First-principles data

According to HSE, MgSb2O4 [P42/mbc] has a calculated direct gap Eg^dir of 3.34 eV.

At the HSE level, Ca2Nb2O7 [Fd-3m] shows a calculated direct gap Eg^dir of 2.93 eV.

According to HSE, hexagonal BaCl2 has a calculated direct gap Eg^dir of 5.84 eV.

Experimentally, AgCd2GaSe4 (Pmn21) has a band gap of 1.7 eV (293 K, optical absorption edge). Experimentally, AgCd2GaSe4 (orthorhombic wurtzite superstructure) has a density of 5.763 g/cm³ (calculated from lattice parameters). According to HSE06+D3, wurtz-stannite AgCd2GaSe4 has a calculated direct gap Eg^dir of 1.60 eV, a mass density of 5.76 g/cm^3 and an energy relative to competing phases of 1 meV atom⁻¹.

At the r²SCAN+U level, SrNiAl2O6 [No. 162] shows a calculated direct gap Eg^dir of 2.66 eV.

At the HSE06+D3 level, SrAlSiH [No. 164] shows a calculated direct gap Eg^dir of 0.69 eV and a mass density of 3.27 g/cm^3.

According to HSE06+D3, ordered In0.5Ga0.5Te [No. 6] has a calculated direct gap Eg^dir of 1.02 eV, a mass density of 5.84 g/cm^3 and an energy relative to competing phases of 18 meV atom⁻¹.

According to HSE, CuBO2 [R-3m] has a calculated direct gap Eg^dir of 3.30 eV.

According to HSE, TiSiSe4 [C2/m] has a calculated direct gap Eg^dir of 1.18 eV.

At the r²SCAN level, Sr2LuNbO6 [P21/c] shows a calculated direct gap Eg^dir of 3.63 eV.

According to HSE, LaB3O6 [C2/c] has a calculated direct gap Eg^dir of 7.40 eV.

According to HSE, KCaBr2Cl [No. 63] has a calculated direct gap Eg^dir of 6.00 eV.

As measured, Zr0.5Ti0.5O2 (alloy, Pbcn) has a band gap of 3.65 eV (diffuse reflectance at room temperature). According to HSE, ordered Zr0.5Ti0.5O2 [No. 7] has a calculated direct gap Eg^dir of 4.65 eV.

According to HSE, Na2Ca2NCl3 [No. 166] has a calculated direct gap Eg^dir of 3.31 eV.

At the HSE level, CsYS2 [No. 194] shows a calculated direct gap Eg^dir of 3.83 eV.

At the HSE level, LiAlS2 [No. 122] shows a calculated direct gap Eg^dir of 4.60 eV and a mass density of 2.05 g/cm^3.